Computed values

WC run on magnesium germanium nitride [R-3m] finished: computed lowest direct band-gap energy E_dir = 2.872 eV; vs observed: MgGeN2 (Pna21): band gap 4.28 eV (film, optical transmittance)
HSE06 run on Ga2Na2O2SSe [Pm] finished: computed lowest direct band-gap energy E_dir = 3.587 eV
r2SCAN+D3(BJ) run on Li3Cl2At [Imm2] finished: computed lowest direct band-gap energy E_dir = 3.906 eV
LDA run on ordered CuGaSe0.5S0.5Te [C2] finished: computed lowest direct band-gap energy E_dir = 0.156 eV
HSE06 run on Hf2N2Se [P-3m1] finished: computed lowest direct band-gap energy E_dir = 2.820 eV
HSEsol+SOC run on SnIn2F4 [I4/mmm] finished: computed lowest direct band-gap energy E_dir = 2.752 eV
HSE06 run on ordered Ge0.25Si0.75 [P-4m2], biaxially strained by -1.5% in the (001) plane finished: computed lowest direct band-gap energy E_dir = 1.293 eV
HSE06 run on zinc aluminate spinel finished: computed lowest direct band-gap energy E_dir = 5.979 eV
GW (G₀W₀@PBE) run on potassium metaphosphate [R3m] finished: computed lowest direct band-gap energy E_dir = 6.633 eV
HSE06 run on TiTlAuAg2Te4 [P-42m] finished: computed lowest direct band-gap energy E_dir = 2.037 eV
HSE06 run on AgCsS [P-6m2], same cell size and shape as RbAgS finished: computed lowest direct band-gap energy E_dir = 1.836 eV
HSE06 run on ZnAlSbTe [R3m] finished: computed lowest direct band-gap energy E_dir = 1.991 eV
PBE0 run on AlSc2N3 [I4/mmm], at 4.5 GPa finished: computed lowest direct band-gap energy E_dir = 2.144 eV
HSE06 run on HgCd5O6 [C2/m] (remark: doubtful) finished: computed lowest direct band-gap energy E_dir = 0.325 eV
TASK run on ordered Hf0.2Ti0.8S0.6Se1.4 [P3m1] (remark: doubtful: the gap is so narrow that the bands may be crossed or inverted) finished: computed lowest direct band-gap energy E_dir = 0.262 eV
RS-DDH run on Mg5ZnO6 [P4/mmm], +1% biaxial strain in the (001) plane finished: computed lowest direct band-gap energy E_dir = 6.486 eV
r²SCAN run on ordered RbCuS0.5Se0.5 [Amm2], same cell size and shape as Cs2Cu2SSe finished: computed lowest direct band-gap energy E_dir = 1.723 eV
HSE06 run on HP-bismuth oxide, biaxially strained by +1.6% in the (10-10) plane finished: computed lowest direct band-gap energy E_dir = 2.780 eV, total energy per atom referenced to zero strain = 1.754 meV per atom, average in-plane stress (tensile positive) = 1.060 GPa; vs observed: unstrained Bi2O3 (β, tetragonal, P-421c): band gap 2.58 eV
r²SCAN run on Cu2ScAlSe4 [I-42m], +1% biaxial strain in the (001) plane finished: computed lowest direct band-gap energy E_dir = 1.463 eV
DSH run on ordered In0.4Al0.6P0.8Sb0.2 [R3m] finished: computed lowest direct band-gap energy E_dir = 1.338 eV
PBE0-1/3 run on ordered Cs1.5Rb0.5S [P-4m2] finished: computed lowest direct band-gap energy E_dir = 4.086 eV
HSE06 run on Au2SrBa4S7O [Cm], biaxially strained by +1.5% in the (100) plane finished: computed lowest direct band-gap energy E_dir = 1.123 eV
HSE06 run on RbBrF2 [P63/mmc], +0.75% shear strain between [0001] and [1-100] finished: computed lowest direct band-gap energy E_dir = 4.627 eV
CAM-B3LYP run on Al2PAs [Pmc21], on the lattice of Al2PSb finished: computed lowest direct band-gap energy E_dir = 4.948 eV
HSE06 run on Ca3BSbO3 [P6_3/mmc] finished: computed lowest direct band-gap energy E_dir = 3.222 eV
HSE06 run on tetragonal palladium oxide, uniaxial strain ∥ [001]: +3%, transverse dimensions constant finished: computed lowest direct band-gap energy E_dir = 0.819 eV, total energy per atom referenced to zero strain = 12.58 meV per atom, σ (uniaxial, tension positive) = 10.72 GPa; vs observed: unstrained PdO (P42/mmc): band gap 1.0 eV
HSEsol run on Al3P2Sb [I-4m2], biaxially strained by +1% in the (001) plane finished: computed lowest direct band-gap energy E_dir = 1.810 eV
HSE06 run on delafossite CuScO2 [R-3m], ε_[0001] = -2.4%, uniaxial finished: computed lowest direct band-gap energy E_dir = 3.678 eV; vs observed: unstrained CuScO2 (3-layer polytype, R-3m): optical gap 3.88 eV (powder, UV-vis absorption spectra)
r²SCAN run on CsCdP [P63/mmc] finished: computed lowest direct band-gap energy E_dir = 0.671 eV
HSE06 run on Ge3Si6C [Cm], ε_[001] = +1.5%, uniaxial finished: computed lowest direct band-gap energy E_dir = 0.967 eV, total energy per atom referenced to zero strain = 2.741 meV per atom, σ (uniaxial, tension positive) = 3.114 GPa
HSE06 run on ordered InAl0.5Ga0.5Te3 [P1] finished: computed lowest direct band-gap energy E_dir = 1.486 eV, m_h* (harmonic average over directions) = 0.270 m_e
GW (G₀W₀@HSE06) run on Ba2OTe [P4/nmm] finished: computed lowest direct band-gap energy E_dir = 3.282 eV; vs observed: optical gap 3.0 eV (approximate value)